Computed values

crystal & space group & system & experimental value & theory & remark & result \\
\hline
LiAg₂VO₄ & Pmn2₁, orthorhombic & - & - & PBE+U & - & E_form -1.65 eV atom⁻¹ \\
CaHfTa₂O₈ & P2, monoclinic & - & - & MACE-MPA-0 (machine-learned potential) & - & average volume per atom 12.7 Å^3/atom \\
ordered HfSe₀.₇₅S₁.₂₅ & Cm, monoclinic & - & - & PET-OMAD-S+D3(BJ) (machine-learned potential) & - & average volume per atom 21.2 Å^3/atom \\
Ta₂NbC₃ & Immm, orthorhombic & - & - & GGA-PBE & - & unit-cell edge length a 3.168 Å; lattice constant b 4.480 Å; unit-cell edge length c 9.506 Å; crystallographic density Dx 12.08 g/cm^3; mean NN distance 2.234 Å; shortest center-to-vertex distance in the Ta coordination polyhedron 2.231 Å \\
ordered ZnS₀.₅Se₀.₅ & P3m1, trigonal & ε_biax = -1.5% in the (0001) plane & - & GGA-PBE & - & electron effective mass m* 0.14 mₑ \\
AlB2-type HfB2 & P6/mmm & -1.5% uniaxial strain along [0001] & - & GGA-PBE & without LO-TO splitting & highest optical phonon frequency at Γ 790 cm-1 \\
ordered Sn₀.₂Si₀.₈C & I4̄m2, tetragonal & ε_biax = +0.75% in the (100) plane & - & GFN1-xTB (tight binding) & - & harmonic mean of the directional hole effective masses 0.798 mₑ; ΔE vs. the undeformed cell 1.759 meV per atom; mean in-plane stress (negative in compression) 3.212 GPa \\
ScAlP₂ & P3m1, trigonal & at 1 GPa & - & GGA-PBE & - & unit-cell edge length a 4.011 Å; unit-cell edge length c 6.651 Å; crystallographic density Dx 2.399 g/cm^3; mean NN distance 2.419 Å; shortest center-to-vertex distance in the Sc coordination polyhedron 2.501 Å; d_max from Sc to its first coordination shell 2.602 Å \\
TlAl₂CAs & P4mm, tetragonal & ε_biax = +2% in the (001) plane & - & DFT-LDA & - & calculated VBM–CBM gap 0.00 eV \\
InP (indium(III) phosphide) & - & +1% [111] uniaxial strain & unstrained InP (F-43m): volume = 25.27 Å³/atom (diffraction) & PBE+D3(BJ) & - & average volume per atom 25.9 Å^3/atom \\
α-cristobalite silicon dioxide & - & - & SiO2 (amorphous, fused silica): band gap = 9.0 eV (298 K) & B3LYP & - & calculated VBM–CBM gap 7.53 eV \\
In5PAs4 & I-4 & -1% biaxial strain in the (001) plane & - & SevenNet-0 (machine-learned potential) & - & average volume per atom 28.6 Å^3/atom \\
TiSiO₄ (titanium orthosilicate) & Cmmm, orthorhombic & ε_biax = -0.75% in the (001) plane & - & vdW-DF-cx & - & ΔE vs. the undeformed cell 1.473 meV per atom; mean in-plane stress (negative in compression) -3.433 GPa \\
Pb₂FeTaO₆ (lead iron tantalate) & Fm3̄m, cubic & - & - & GGA-PBEsol & doubtful: the run may have ended in a false, metastable or unconverged electronic or spin state & average volume per atom 11.9 Å^3/atom \\
CdPbSSe & R3m & -0.8% biaxial strain in the (0001) plane & - & GGA-PBE & - & calculated minimum direct energy gap 0.970 eV \\
TaNb₂CN₂ & C2/m, monoclinic & at 12 GPa & - & GGA-PBE & - & d_max from C to its first coordination shell 2.182 Å; ΔV/V -3.543 % \\
Ag₂HgV₂O₇ & P4̄2₁m, tetragonal & - & - & PBE+U & - & maximum spin magnetic moment on a single atom 0.000 μ_B \\
ScTlSe₂ & R3̄m, rhombohedral & - & - & GGA-PBEsol & - & average volume per atom 25.0 Å^3/atom \\
AlTaO₄ (aluminium tantalate) & Cmmm, orthorhombic & - & AlTaO4 (alumotantite, Pbcn): density = 7.47 g/cm³ & GGA-PBE & - & unit-cell edge length a 6.440 Å; lattice constant b 6.589 Å; unit-cell edge length c 3.004 Å; crystallographic density Dx 7.084 g/cm^3; mean NN distance 1.961 Å; shortest center-to-vertex distance in the Ta coordination polyhedron 1.987 Å \\
ordered W₀.₂₅Mo₀.₇₅Te₂ & Pmm2, orthorhombic & ε_biax = +2% in the (010) plane & - & rev-vdW-DF2 & - & average volume per atom 26.5 Å^3/atom \\
cubic perovskite cesium cadmium fluoride & - & - & - & GGA-PBE & - & calculated VBM–CBM gap 3.35 eV \\
InSc2AlN4 & I-4m2 & - & - & r²SCAN & - & E_form -1.32 eV atom⁻¹ \\
CdGa₅P₄ & R3m, rhombohedral & - & - & GFN1-xTB (tight binding) & without LO-TO splitting & highest optical phonon frequency at Γ 312 cm-1 \\
InGa₃Al₂P₂As₄ & P1, triclinic & P1 ordered phase, 43% dissimilar pairs & - & PET-OMAD-S (machine-learned potential) & - & ΔE relative to the P1 ordered structure (50% unlike pairs) 3.956 meV per atom \\
MgScS2I & I-4m2 & - & - & GGA-PBEsol & - & elastic stiffness c13 47.70 GPa; elastic stiffness c33 88.96 GPa; elastic stiffness c44 14.30 GPa \\
W (tungsten) & - & - & C44 = 151 GPa (bcc, single crystal, 298 K), Poisson's ratio = 0.28 (polycrystal, 295 K), longitudinal speed of sound = 5174 m/s (bcc, 298 K), transverse speed of sound = 2870 m/s, or 2.87 km/s (bcc), Debye temperature = 383 K (compiled low-temperature limit) & AM05 & - & elastic stiffness c44 154.1 GPa; νH 0.294; vL (polycrystal) 5.319 km s⁻¹; vt (polycrystal) 2.871 km s⁻¹; ΘD (elastic) 381.2 K \\
Li₃Fe₃PdO₈ & R3̄m, rhombohedral & - & - & DFT-LDA & - & DOS near EF (about ±0.4 eV) 0.649 states/eV per atom; spin polarisation near the Fermi level -3.60 %; maximum spin magnetic moment on a single atom 3.735 μ_B \\
ordered Cd₀.₅Mg₀.₅WO₄ & P2, monoclinic & - & - & GGA-PBE & doubtful & harmonic mean of the directional hole effective masses 2.442 mₑ \\
BaSrNb2O6 & P4/mmm & -2.25% biaxial strain in the (001) plane & - & MACE-MPA-0 (machine-learned potential) & - & ΔE vs. the undeformed cell 16.73 meV per atom; mean in-plane stress (negative in compression) -9.123 GPa \\
TiSi₄C₅ & P3m1, trigonal & - & - & PET-OMat-S (machine-learned potential) & - & E_form -0.18 eV atom⁻¹ \\
Ta₂Nb₄C₃ & P3̄m1, trigonal & +1.5% axial strain along [11̄00] at fixed cross-section & - & GGA-PBEsol & doubtful & DOS near EF (about ±0.2 eV) 0.353 states/eV per atom \\
ScTaO₄ (scandium tantalate) & P2₁, monoclinic & +1% [100] uniaxial strain & - & GGA-PBE & doubtful & harmonic mean of the directional hole effective masses 3.040 mₑ \\